When orthorhombic Si₂CN₄ [Aea2] (ε_biax = +0.5% in the (001) plane) is calculated with r2SCAN (remark: without LO-TO splitting), the highest zone-center phonon is 2319 cm-1.
We ran PET-OMAD-S (machine-learned potential) on Zr2Ta2SiGe [Imma] (+2% biaxial strain in the (001) plane) (remark: without LO-TO splitting) and found that its highest zone-center phonon is 337 cm-1.
We ran r2SCAN on monoclinic Be₂Si₂Bi₃Sb [C2] (remark: without LO-TO splitting) and found that its highest zone-center phonon is 480 cm-1.
We ran PBEsol on Ca2ZnNSb [P4/mmm] (remark: without LO-TO splitting) and found that its highest zone-center phonon is 510 cm-1.
We ran r2SCAN on SrNiH6 [R-3m] (remark: without LO-TO splitting) and found that its highest zone-center phonon is 2057 cm-1.
We ran optB88-vdW on rhombohedral elemental antimony [R3̄m] (sheared by +2.25% between the [11̄00] and [0001] axes) (remark: without LO-TO splitting) and found that its highest zone-center phonon is 148 cm-1. Experimentally, Sb (R-3m) has a highest zone-centre phonon of 150 cm⁻¹ (at room temperature, by Raman spectroscopy, on crystalline antimony of 99.999% purity).
When trigonal MgYAu₂Cd₂ [P3̄m1] (ε_biax = +1.5% in the (0001) plane) is calculated with HSE12 (remark: without LO-TO splitting), the highest zone-center phonon is 234 cm-1.
We ran vdW-DF-cx on cubic sodium tetrahydrogallate [F4̄3m] (remark: without LO-TO splitting) and found that its highest zone-center phonon is 1839 cm-1.
We ran HSE06 on rhombohedral Ag₂CaPbBr₆ [R3] (remark: without LO-TO splitting) and found that its highest zone-center phonon is 174 cm-1.
When triclinic Ti₄Ta₄CrMo [P1̄] ((001)-plane biaxial strain: -3.6%, cell clamped out of plane) is calculated with PBEsol (remark: without LO-TO splitting), the highest zone-center phonon is 273 cm-1.
We ran r2SCAN on monoclinic ScBiO₃ [Cc] (ε_biax = -3% in the (001) plane) (remark: without LO-TO splitting) and found that its highest zone-center phonon is 681 cm-1.
When trigonal Zr₂Te [P3̄m1] is calculated with LDA (remark: without LO-TO splitting), the highest zone-center phonon is 246 cm-1.
When Al6N5P [P31m] (+1.2% biaxial strain in the (0001) plane) is calculated with r2SCAN (remark: without LO-TO splitting), the highest zone-center phonon is 715 cm-1.
When Cs4BeAs2 [R-3m] is calculated with PBEsol (remark: without LO-TO splitting), the highest zone-center phonon is 768 cm-1.
When Ga6AsP2Sb3 [C2/m] (on the lattice of In6AsP2Sb3) is calculated with PET-OMAD-S (machine-learned potential) (remark: without LO-TO splitting), the highest zone-center phonon is 208 cm-1.
When orthorhombic digallium triselenide [Imm2] is calculated with PBEsol (remark: without LO-TO splitting), the highest zone-center phonon is 274 cm-1.
We ran PET-OMat-S (machine-learned potential) on tetragonal Rh₂CuGe [P4/mmm] (remark: without LO-TO splitting) and found that its highest zone-center phonon is 250 cm-1.
When Ir5Tl [Cmmm] is calculated with r2SCAN (remark: without LO-TO splitting), the highest zone-center phonon is 184 cm-1.
We ran PBEsol on tetragonal Sn₃HfO₈ [P4̄m2] (at 2.5 GPa) (remark: without LO-TO splitting) and found that its highest zone-center phonon is 756 cm-1.
We ran PBEsol on tetragonal Ga₄N₂PAs [I4̄] (remark: without LO-TO splitting) and found that its highest zone-center phonon is 550 cm-1.
We ran PET-OMat-S (machine-learned potential) on orthorhombic Y₂AlSi₃ [Imm2] (remark: without LO-TO splitting) and found that its highest zone-center phonon is 458 cm-1.
When rhombohedral silver aluminium telluride [R3̄m] is calculated with MACE-MPA-0 (machine-learned potential) (remark: without LO-TO splitting), the highest zone-center phonon is 209 cm-1.
We ran HSE06 on orthorhombic CaAg₃Ga₂ [Cmmm] (remark: without LO-TO splitting) and found that its highest zone-center phonon is 215 cm-1.
When tetragonal CdMgSSe [P4̄m2] is calculated with r2SCAN (remark: without LO-TO splitting), the highest zone-center phonon is 353 cm-1.
When orthorhombic Ti₃N [Cmmm] is calculated with HSEsol (remark: without LO-TO splitting), the highest zone-center phonon is 727 cm-1.
We ran PBEsol on orthorhombic SrAg₂SiS₄ [I222] (remark: without LO-TO splitting) and found that its highest zone-center phonon is 508 cm-1.
When tetragonal Pd₃FeAg₂ [P4/mmm] is calculated with HSE06 (remark: without LO-TO splitting), the highest zone-center phonon is 234 cm-1.
We ran r2SCAN on chalcopyrite magnesium silicon arsenide (ε_biax = -1.5% in the (001) plane) (remark: without LO-TO splitting) and found that its highest zone-center phonon is 395 cm-1.
When cubic V₂MoCr [F4̄3m] (ε_biax = +1.5% in the (001) plane) is calculated with PBEsol (remark: without LO-TO splitting), the highest zone-center phonon is 304 cm-1.
We ran PBEsol on cubic NbRhCo₄ [F4̄3m] (remark: without LO-TO splitting) and found that its highest zone-center phonon is 383 cm-1.
We ran r2SCAN on rhombohedral CoTaO₃ [R3̄] (remark: without LO-TO splitting) and found that its highest zone-center phonon is 651 cm-1.
When orthorhombic copper germanium sulphide [Imm2] is calculated with HSEsol (remark: without LO-TO splitting), the highest zone-center phonon is 432 cm-1.